Computed values

PBE predicts that CuRuPCl in #25 has a density of states within about 0.4 eV of the Fermi level of 0.697 states/eV per atom.

HSE06@PBE gives LiGaO2 in I41/amd a theoretical smallest direct gap of 4.972 eV. Experimentally, LiGaO2 (Pna21) has a band gap of 5.6 eV (powder, optical band gap).

PBEsol predicts that YGa<sub>3</sub> in #221 (remark: doubtful) has a mean Fermi velocity of 7.588 10⁵ m/s.

PBEsol gives Ga<sub>2</sub>NP in #115 a bulk modulus of 118 GPa.

AM05 gives L21 Ru<sub>2</sub>FeSn an elastic Debye temperature of 408.5 K.

PBE gives Na<sub>2</sub>NiCoAs<sub>2</sub> in #115 (-2.25% biaxial strain in the (110) plane) a strain normal to the (110) plane of 1.405 %.

PBE predicts that FeNiAl12 in Amm2 has a volume of 15.2 Å³ per atom.

PBE gives B<sub>3</sub>P<sub>2</sub>Sb in #156 a theoretical band gap of 0.29 eV.

r²SCAN+rVV10 predicts that BFO in #99 has a magnetic moment of 0.00 μB per atom. When BiFeO3 (perovskite) is measured, the saturation moment per atom is 0.01 μB (in a saturating field, 5 K, weak ferromagnetism of canted antiferromagnet, epitaxial film, SQUID magnetometry).

LDA gives manganese monosulfide in #194 a formation energy of -0.62 eV per atom. Experimentally, MnS (cubic) has a formation enthalpy of -214.2 kJ/mol, or -1.11 eV/atom (298 K).

PBEsol predicts that ScAl<sub>2</sub>F<sub>9</sub> in #123 (remark: doubtful) has a lattice constant a of 3.781 Å, a lattice constant c of 11.17 Å and a mean distance from the Sc site to its 6 nearest neighbours of 1.937 Å.

r2SCAN predicts that NbW<sub>2</sub>C<sub>3</sub> in #187 (P3m1 order with 33% unlike pairs) has a volume of 12.4 Å³ per atom.